Computed values

vdW-DF2 run on Ge1 O4 Zn3 (R3m, no. 160), +1.5% biaxial strain in the (0001) plane finished: volume per atom = 14 A^3/atom
PW91 run on A7 Sb finished: volume per atom = 32 A^3/atom; vs measured: volume = 30.21 Å³/atom (299 K, diffraction)
PBE run on ordered Ga0.5Al0.5As0.5Sb0.5 (Pmm2, no. 25) finished: volume per atom = 27 A^3/atom
PBEsol run on Cu2 Hf1 Sc1 (P4/mmm, no. 123), -0.5% uniaxial strain along [100] finished: volume per atom = 16 A^3/atom
rigid-ion Morse (force field) run on Ba2 O9 Sr1 Ti3 (Cmmm, no. 65), +1.2% uniaxial strain along [100] finished: volume per atom = 13 A^3/atom
PBEsol run on wurtzite InN (P6_3mc, no. 186), -2.4% biaxial strain in the (11-20) plane finished: volume per atom = 15 A^3/atom; vs measured: unstrained InN (P63mc): volume = 15.39 Å³/atom (diffraction)
SevenNet-0 (machine-learned potential) run on ordered Mg0.4Zn0.6O (R-3m, no. 166) finished: volume per atom = 10 A^3/atom
PBE+D3(BJ) run on MgZnTe2 (P3m1) finished: volume per atom = 30 A^3/atom
SevenNet-0 (machine-learned potential) run on Ba2ZrTiO6 (P4/mmm) finished: volume per atom = 14 A^3/atom
PBEsol run on Cu8 Ni1 Sb3 (I-4m2, no. 119), -0.5% uniaxial strain along [001] finished: volume per atom = 14 A^3/atom
PET-OMat-S (machine-learned potential) run on low quartz (SiO2) finished: volume per atom = 13 A^3/atom; vs measured: volume = 12.58 Å³/atom (diffraction)
PET-MAD-S 1.6 (machine-learned potential) run on brookite TiO2 finished: volume per atom = 11 A^3/atom; vs measured: volume = 10.72 Å³/atom (diffraction)
SevenNet-l3i5+D3(BJ) (machine-learned potential) run on In6 O12 W1 (R-3, no. 148), -1% uniaxial strain along [1-100] finished: volume per atom = 13 A^3/atom; vs measured: unstrained In6 O12 W1 (R-3): volume = 12.19 Å³/atom (diffraction)
PET-OMat-S+D3(BJ) (machine-learned potential) run on Ge5 Hf1 N8 (R-3m, no. 166) finished: volume per atom = 11 A^3/atom
PBEsol run on Ca1 Pb2 (P6_3/mmc, no. 194), -1% biaxial strain in the (0001) plane finished: volume per atom = 30 A^3/atom
LDA run on rutile VO2 (P4_2/mnm, no. 136) (remark: doubtful) finished: volume per atom = 9 A^3/atom; vs measured: volume = 9.77 Å³/atom (diffraction)
PBE run on ZrHfN2 (Pmmn), -1.5% uniaxial strain along [010] finished: volume per atom = 12 A^3/atom
PBE run on β-brass (ZnCu) (Pm-3m) finished: volume per atom = 13 A^3/atom; vs measured: volume = 12.77 Å³/atom (diffraction)
revPBE run on ordered Hf0.5Zr0.5As2 (Pmn2_1, no. 31), +3% biaxial strain in the (100) plane finished: volume per atom = 21 A^3/atom
PBEsol run on 4H-SiC finished: volume per atom = 10 A^3/atom; vs measured: SiC (R3m): volume = 10.36 Å³/atom (diffraction)
PBE run on RuPtS4 (Cmmm) finished: volume per atom = 18 A^3/atom
PBE+D3(BJ) run on Al1 As2 B1 (P-3m1, no. 164) finished: volume per atom = 17 A^3/atom
LDA run on anatase-type SnO2 finished: volume per atom = 13 A^3/atom; vs measured: SnO2 (P42/mnm): volume = 11.92 Å³/atom (diffraction)
PBEsol run on Al1 Cu1 Ga1 (Fmmm, no. 69) finished: volume per atom = 15 A^3/atom
PBEsol run on CaCu5-type LaCo5 finished: volume per atom = 14 A^3/atom; vs measured: volume = 14.96 Å³/atom (diffraction)
PBE run on ordered AlSb0.75P0.25 (P-43m, no. 215) finished: volume per atom = 28 A^3/atom
PBEsol run on Pb2ZrGeN4 (Cm) finished: volume per atom = 16 A^3/atom
LDA run on Ga1 In2 Se1 Te2 (Immm, no. 71) finished: volume per atom = 26 A^3/atom
PET-MAD-S 1.6 (machine-learned potential) run on ordered Hf0.5Zr1.5MoN3 (P-3m1, no. 164), +1% biaxial strain in the (11-20) plane finished: volume per atom = 12 A^3/atom
WC run on Ni6SbS2 (I4mm) finished: volume per atom = 13 A^3/atom
MEAM (force field) run on Al1 N1 (P6_3/mmc, no. 194), started as NiAs type finished: volume per atom = 9 A^3/atom; vs measured: Al1 N1 (P63mc): volume = 10.43 Å³/atom (diffraction)
PET-OMAD-S (machine-learned potential) run on ordered Hf0.25Zr0.25Ti0.5Si (Pm, no. 6), -1.5% uniaxial strain along [001] finished: volume per atom = 16 A^3/atom